Calculated properties

| Formula | Symmetry | System | Method | Remark | Result | experimental value |
|---|---|---|---|---|---|---|
| Br3Cl3Hg2Pb | #146 | - | DFT-HSE06 | - | calculated band gap 3.22 eV | - |
| Y2Ge2NH | R3m | - | DFT-r2SCAN | - | net moment 0.00 μB per atom | - |
| α-BrNTi | #59 | - | an optimally tuned hybrid (PBE-based) | - | tuned share of exact exchange at short range 39.7 %; spread of the Wannier function that it's tuned on 1.85 Å² | - |
| Be3Br4Po | #1 | - | DFT-HSE06 | - | calculated least direct gap 4.17 eV | - |
| Na2O3Sn2 | #199 | compare: mixture | PBEsol against the same mixture | - | energy in PBEsol above the mixture of its competing phases 106 meV per atom | - |
| vulcanite (CuTe) | - | - | DFT (LDA) | - | volume 21.2 Å³ per atom | volume 21.37 Å³/atom (diffraction) |
| H3Hf5 | #166 | - | DFT-r2SCAN | - | volume 14.8 Å³ per atom | - |
| SrCa8P | P-3m1 | - | DFT-PBEsol | - | net moment 0.00 μB per atom | - |
| rock-salt InP | Fm-3m | - | anisotropic Eliashberg theory in PBEsol | - | superconducting temperature by anisotropic Eliashberg theory 9.6 K | - |
| Cs2PdAuCl5 | P4/mmm | - | DFT-HSE06 | - | energy of formation -1.24 eV per atom | - |
| GaPt2 | #225 | - | DFT-r2SCAN | - | volume 16.4 Å³ per atom | GaPt2 (Pmma): volume 14.74 Å³/atom (diffraction) |
| BNaO2 | #4 | - | r2SCAN+rVV10 | - | density 2.71 g/cm³; cohesive energy 5.71 eV/atom | BNaO2 (hexagonal, R-3c): density 2.464 g/cm³ |
| HgK2S4Si | #82 | gap: HSE06, wavelength: 1064, thickness: 500 | an independent-particle absorption spectrum (PBE, shifted to HSE06's gap) | - | Abbe number 10.2 | - |
| KLiSe | #129 | - | r2SCAN, of the electrons alone | - | birefringence 0.040; refractive index 1.929 | - |
| BiTeTh | #129 | - | vdW-DF-cx | - | energy of formation -0.94 eV per atom | - |
| Ga2H4N2Te11 | #1 | - | HSE06 with spin-orbit coupling | - | valley splitting of the valence edge in HSE06 162 meV; excess of the least direct gap over the band gap with spin-orbit coupling in HSE06 0.20 eV | - |
| O9P2Si2 | #87 | - | DFT-r2SCAN | - | electronic permittivity 2.22; lowest optical vibration 149 cm⁻¹; highest vibration at Γ, with the longitudinal shift 1284 cm⁻¹; polar coupling factor 1/ε∞ − 1/ε0 0.234 | - |
| AcC2 | #139 | - | DFT-r2SCAN | - | density 7.30 g/cm³; cohesive energy 6.51 eV/atom; states at Fermi level 0.32 per eV per atom | - |
| CsNbO6W | #76 | - | at 0 K, r2SCAN | - | largest clamped Pockels coefficient r 45.09 pm/V; largest clamped n³r 438.6 pm/V; largest clamped n³r over the permittivity along the field 10.05 pm/V | - |
| Mg2Tl | I41/amd | - | DFT-r2SCAN | - | width of the hyperbolic range of photon energy 0.00 eV; chroma C* 1; lightness L* 93; redness a* 0.00; yellowness b* -1; least plasma energy over polarisations 5.58 eV | - |
| AlCsH6LiRb | #216 | - | r2SCAN+rVV10 | - | energy of formation -0.34 eV per atom | - |
| CdNSc3 | #221 | - | DFT-PBE | - | calculated band gap 0.00 eV | - |
| Bi(BF4)F2 | P21 | - | r2SCAN+rVV10 | without LO-TO splitting | top optical phonon 1203 cm⁻¹ | - |
| AsOPa | #129 | - | DFT-PBEsol | - | logarithmic mean energy of the phonons that couple 16.6 meV; product of λ and the phonons' mean square energy 73 meV² | - |
| BF4Li | #88 | - | r2SCAN+rVV10 | - | density 2.56 g/cm³; cohesive energy 5.08 eV/atom | BF4Li (P3121): density 1.967 g/cm³ |
| CaNH | R3m | - | DFT-r2SCAN | - | largest coupling of a longitudinal thickness vibration 5.0 %; largest longitudinal piezoelectric strain coefficient 18.2 pC/N; largest longitudinal piezoelectric stress coefficient 1.26 C/m²; largest transverse coefficient e31,f of a clamped film 1.92 C/m²; largest longitudinal piezoelectric voltage coefficient 73.6 mV m/N; largest harvesting figure e31,f²/ε 17.4 GPa | - |
| B2Li2Mg | #166 | - | r2SCAN+rVV10 | - | density 1.47 g/cm³; energy above competing phases 50 meV/atom; cohesive energy 3.67 eV/atom; states at Fermi level 0.21 per eV per atom | - |
| ilmenite-type MgMnO3 | - | - | r2SCAN+U | - | density 4.37 g/cm³; energy above competing phases -5 meV/atom | - |
| NaAuF4 | P4/mbm | - | DFT-r2SCAN | - | net moment 0.00 μB per atom | - |
| MnNiO6Po2 | #146 | - | r2SCAN+U | - | energy of formation -1.32 eV per atom | - |
| HfLi2Rb2Se4 | #132 | - | DFT-r2SCAN | - | density 4.18 g/cm³; energy above competing phases 18 meV/atom; cohesive energy 3.86 eV/atom | - |
| BrK3O3Sn2 | #164 | gap: G0W0 | the Bethe-Salpeter equation (on r2SCAN's bands) | - | binding energy of the lowest singlet exciton by the Bethe-Salpeter equation 0.442 eV; separation of the first bright exciton from the lowest singlet 0.000 meV; total oscillator strength of the first bright exciton 3.10 per nm³; best-polarised oscillator strength of the first bright exciton 4.6 per nm³; height of the lowest singlet exciton above the lowest triplet 439.8 meV | - |